TaInF3 [Pm-3m]
functional: MACE-MPA-0 (machine-learned potential)
volume: 14.4 Å³/atom

BaPbTeO6 [P312]
functional: r²SCAN
volume: 16.6 Å³/atom

KYbSe2 [P63/mmc]
functional: GGA-PBEsol
volume: 27.2 Å³/atom
experimental value: KYbSe2 (R-3m): volume = 27.68 Å³/atom (293 K, diffraction)

alpha-molybdic anhydride [#62], (010) biaxial strain, ε = +1.6%
functional: rev-vdW-DF2
volume: 13.1 Å³/atom
experimental value: unstrained MoO3 (Pnma): volume = 12.69 Å³/atom (diffraction)

C20H28Se4 [P-1]
functional: rVV10
volume: 9.8 Å³/atom

ordered MoSe0.25Te1.75 [#156]
functional: rev-vdW-DF2
volume: 25.0 Å³/atom

Sr2Zr3O8 [C2/m]
functional: rigid-ion Morse (force field)
volume: 15.9 Å³/atom

C16Co2F24Se8 [#2]
functional: r²SCAN+rVV10
volume: 14.6 Å³/atom

ZrNbSi2Bi2 [#99], +1.2% strain applied along the [001] axis
functional: GGA-PBEsol
volume: 20.1 Å³/atom

ordered Ge0.2Si0.8C [#156]
functional: SCAN
volume: 10.6 Å³/atom

Ni2Ag2In5Bi [#156]
functional: r²SCAN+rVV10
volume: 20.7 Å³/atom

In2SiSTe2 [#156]
functional: optPBE-vdW
volume: 27.8 Å³/atom

ordered Mg0.5Cd0.25Zn0.25Te [#121], (001) biaxial strain, ε = +1%
functional: r²SCAN
volume: 33.0 Å³/atom

Zr2GaB [R-3m], +0.5% biaxial strain in the (11-20) plane
functional: GGA-PBEsol
volume: 17.3 Å³/atom

PbCdSnTe3 [#156]
functional: vdW-DF3-opt2
volume: 31.3 Å³/atom

Sr3V2O8 [C2/m]
functional: r²SCAN
volume: 14.1 Å³/atom
experimental value: Sr3V2O8 (R-3m): volume = 14.10 Å³/atom (diffraction)

ordered Sn0.5625Si0.4375 [#156], (0001) biaxial strain, ε = +1.5%
functional: MACE-MPA-0 (machine-learned potential)
volume: 28.9 Å³/atom

Mn2FePd9 [#164]
functional: r²SCAN+rVV10
volume: 14.5 Å³/atom

Chevrel-phase Mo3Te4, (11-20) biaxial strain, ε = +1.6%
functional: GGA-PBEsol
volume: 25.1 Å³/atom
experimental value: unstrained Mo3Te4 (R-3): volume = 24.94 Å³/atom (293 K, diffraction)

VNbO5 [P4/nmm], -0.75% uniaxial strain along [100]
functional: PET-OMAD-S+D3(BJ) (machine-learned potential)
volume: 12.8 Å³/atom

InAl5P2Bi4 [Cm]
functional: r²SCAN
volume: 28.7 Å³/atom

MoTa3Co7Cu [#156]
functional: GGA-PBEsol
volume: 12.2 Å³/atom

WGaI6 [#216]
functional: PET-MAD-S 1.6 (machine-learned potential)
volume: 41.4 Å³/atom

UCoAl [#189]
functional: GGA-PBEsol
volume: 15.9 Å³/atom

Ca2MgRh2 [#71]
functional: GGA-PBEsol
volume: 20.8 Å³/atom

orthorhombic dinickel silicide, +1% strain applied along the [010] axis
functional: r²SCAN+rVV10
volume: 10.6 Å³/atom
experimental value: unstrained Ni2Si (Pnma): volume = 10.92 Å³/atom (diffraction)

UNi2B2C [#139]
functional: CHGNet 0.3.0 (machine-learned potential)
volume: 10.7 Å³/atom

MoSn2SSe5 [#156]
functional: r²SCAN+rVV10
volume: 23.9 Å³/atom

YSn3 [#123]
functional: GGA-PBEsol
volume: 25.0 Å³/atom

In4SnSe4 [Pa-3]
functional: BEEF-vdW
volume: 31.7 Å³/atom

C12H12F12 [#2]
functional: r²SCAN+rVV10
volume: 9.1 Å³/atom
experimental value: volume = 10.16 Å³/atom (293 K, diffraction)

Sr3Ru2O7 [I4/mmm]
functional: GGA-PBEsol
remark: doubtful: the run may have ended in a false, metastable or unconverged electronic or spin state
volume: 12.9 Å³/atom
experimental value: volume = 12.96 Å³/atom (diffraction)